Simulation summary

zirconia (ZrO2) (space group #12); vdW-DF-C09; atomic volume 14.8 Å3/atom; vs measured: ZrO2 (P21/c): volume 11.74 Å³/atom (diffraction)
ordered ZnS0.5Te0.5 (space group #156); HSE06 hybrid DFT; atomic volume 24.3 Å3/atom
CaB2GeO6 (space group #148); HSE06 hybrid DFT; atomic volume 10.0 Å3/atom
YHfB4 (space group Immm); SevenNet-0 (machine-learned potential); atomic volume 10.9 Å3/atom
tetragonal SiS2 (space group I-42d); SOGGA11; atomic volume 26.5 Å3/atom; vs measured: volume 21.34 Å³/atom (diffraction)
Ca2Pd2Sn (space group #71); r²SCAN+D3(BJ)-ATM; atomic volume 22.5 Å3/atom
CaMg3Se4 (space group Pm-3m); r2SCAN meta-GGA; atomic volume 22.0 Å3/atom
Y2PTe (space group R-3m); SCAN; atomic volume 25.8 Å3/atom
YZrNi4Al2 (space group #187); HSE12s+SOC; atomic volume 15.3 Å3/atom
Zn4SbPN6 (space group #8); MACE-MPA-0 (machine-learned potential); atomic volume 12.1 Å3/atom
wurtzite magnesium telluride, biaxial ε∥ = +1.5%, (0001) plane; r2SCAN meta-GGA; atomic volume 34.3 Å3/atom; vs measured: unstrained MgTe (P63mc): volume 32.42 Å³/atom (diffraction)
Hf2PtNiGe2 (space group #115); r2SCAN meta-GGA; atomic volume 17.9 Å3/atom
CaMgTi4O8 (space group #38); HISS; atomic volume 10.2 Å3/atom
Ta3W (space group #223); TM; atomic volume 17.7 Å3/atom
cubic magnesium peroxide, biaxial ε∥ = -1.5%, (001) plane; DFT (PBEsol); atomic volume 9.3 Å3/atom
HfZrZnIn (space group #139); rMS-RPBEl; atomic volume 19.8 Å3/atom
SnCl3Br (space group #31), at a pressure of 4.5 GPa; PET-OMat-S+D3(BJ) (machine-learned potential); atomic volume 25.4 Å3/atom
CdZn3S4 (space group Amm2); r2SCAN meta-GGA; atomic volume 22.0 Å3/atom
CaAg2TiS4 (space group #82); OFR2; atomic volume 23.9 Å3/atom
ZnGaAl (space group F-43m); HISS; atomic volume 17.8 Å3/atom
face-centered tetragonal indium, biaxial ε∥ = +1.5%, (100) plane; r2SCAN meta-GGA; atomic volume 26.8 Å3/atom; vs measured: unstrained In (I4/mmm): volume 26.14 Å³/atom (diffraction)
Ca3In6Bi2Sb (space group #12); HSE06 hybrid DFT; atomic volume 28.0 Å3/atom
YCuTeS (space group Cm); r2SCAN meta-GGA; atomic volume 24.0 Å3/atom
AlB3N3As (space group #160); MS-PBEl; atomic volume 9.0 Å3/atom